| formula | symmetry | method | bulk modulus B<sub>0</sub> [GPa] | measured |
|---|---|---|---|---|
| monoclinic Ni<sub>3</sub>Cu<sub>4</sub> | #12 | MEAM (force field) | 162 | - |
| Nb<sub>2</sub>SnC MAX phase | - | r2SCAN meta-GGA | 171 | bulk modulus 180 GPa (211 MAX phase, hexagonal, powder, 300 K, high-pressure synchrotron XRD in DAC) |
| tetragonal WO<sub>3</sub> | #129 | AM05 | 170 | WO3 (P21/c): bulk modulus 27 GPa |
| B1 AlN | - | DFT (PBEsol) | 258 | bulk modulus 295 GPa (powder, diamond anvil cell equation of state) |
| Sb2SSeTe | No. 160 | MACE-MPA-0+D3(BJ) (machine-learned potential) | 44 | - |
| hexagonal Zn<sub>2</sub>Ga<sub>2</sub>O<sub>5</sub> | #194 | SevenNet-0 (machine-learned potential) | 156 | - |
| hexagonal LiCaP | #189 | PET-OMAD-S+D3(BJ) (machine-learned potential) | 57 | - |
| trigonal SiSSe | #156 | PBE+D3(BJ) | 45 | - |
| Pt | - | DFT-LDA | 313 | bulk modulus 278.3 GPa (fcc) |
| Mn2CoNi5 | Pmmm | MEAM (force field) | 179 | - |
| cubic CSi<sub>7</sub> | #215 | DFT-LDA | 114 | - |
| orthorhombic ordered In<sub>0.4</sub>Ga<sub>0.4</sub>Al<sub>0.2</sub>N | #20 | GFN1-xTB (tight binding) | 90 | - |